Within r2SCAN+rVV10, C10H28Cl4P4Si (P-1) is found to have a B/G ratio of 2.46, a longitudinal speed of sound of 3.46 km s⁻¹, a shear sound velocity of 1.78 km s⁻¹, a Debye velocity of 1.99 km s⁻¹, a Debye temp. of 268 K and a theoretical minimum κL of 0.80 W/m-K.
Within DFT (r2SCAN), AuCu₂Y₄Zn (R3̄m) (remark: metallic, and in good metals electrons carry most of the heat) is found to have a B/G ratio of 2.15, a longitudinal speed of sound of 4.19 km s⁻¹, a shear sound velocity of 2.25 km s⁻¹, a Debye velocity of 2.51 km s⁻¹, a Debye temp. of 267 K and a theoretical minimum κL of 0.62 W/m-K.
Co₅RhW₂ (Amm2) was studied in DFT (r2SCAN) (remark: metallic, and in good metals electrons carry most of the heat), where its B/G ratio equals 1.93, its longitudinal speed of sound equals 5.68 km s⁻¹, its shear sound velocity equals 3.14 km s⁻¹, its Debye velocity equals 3.50 km s⁻¹, its Debye temp. equals 455 K and its theoretical minimum κL equals 1.3 W/m-K.
Al₃Zn₄ (P1̄) was studied in DFT (r2SCAN) (remark: metallic, and in good metals electrons carry most of the heat), where its B/G ratio equals 2.97, its longitudinal speed of sound equals 4.90 km s⁻¹, its shear sound velocity equals 2.36 km s⁻¹, its Debye velocity equals 2.66 km s⁻¹, its Debye temp. equals 319 K and its theoretical minimum κL equals 0.87 W/m-K.
TaReSi (Ima2) was studied in DFT (r2SCAN) (remark: metallic, and in good metals electrons carry most of the heat), where its B/G ratio equals 2.20, its longitudinal speed of sound equals 5.47 km s⁻¹, its shear sound velocity equals 2.91 km s⁻¹, its Debye velocity equals 3.25 km s⁻¹, its Debye temp. equals 393 K and its theoretical minimum κL equals 1.0 W/m-K. In the lab, TaReSi (Ima2) shows a Debye temperature of 338 K (orthorhombic TiFeSi type, ceramic, calorimetric, low-temperature specific heat).
Ca₃CuIr (Pmmn) was studied in DFT (r2SCAN) (remark: metallic, and in good metals electrons carry most of the heat), where its B/G ratio equals 2.05, its longitudinal speed of sound equals 3.53 km s⁻¹, its shear sound velocity equals 1.92 km s⁻¹, its Debye velocity equals 2.14 km s⁻¹, its Debye temp. equals 218 K and its theoretical minimum κL equals 0.48 W/m-K.
Within DFT (r2SCAN), Pd₅PtTi₆ (Immm) (remark: metallic, and in good metals electrons carry most of the heat) is found to have a B/G ratio of 2.53, a longitudinal speed of sound of 5.37 km s⁻¹, a shear sound velocity of 2.73 km s⁻¹, a Debye velocity of 3.06 km s⁻¹, a Debye temp. of 366 K and a theoretical minimum κL of 0.97 W/m-K.
Au₃Si₂Y₂ (C2/m) was studied in DFT (r2SCAN) (remark: metallic, and in good metals electrons carry most of the heat), where its B/G ratio equals 2.31, its longitudinal speed of sound equals 4.23 km s⁻¹, its shear sound velocity equals 2.21 km s⁻¹, its Debye velocity equals 2.48 km s⁻¹, its Debye temp. equals 275 K and its theoretical minimum κL equals 0.67 W/m-K.